{"compound": "(001)-oriented tin(IV) sulfide surface", "space_group": "Fd-3m", "system": "film thickness 10.4 Å", "method": "HSE06@PBE", "theoretical bandgap energy [eV]": 1.82, "observed": "bulk SnS2 (P-3m1): band gap = 2.28 eV (single crystal, XPS and inverse photoemission)"}
{"compound": "2H-cadmium(II) iodide", "system": "two-dimensional structure, 4-layer-thick film", "method": "HSE06@PBE", "theoretical bandgap energy [eV]": 3.17, "observed": "CdI2 (P-3m1): band gap = 3.48 eV (an indirect gap, at 77 K, by optical absorption, on a single crystal)"}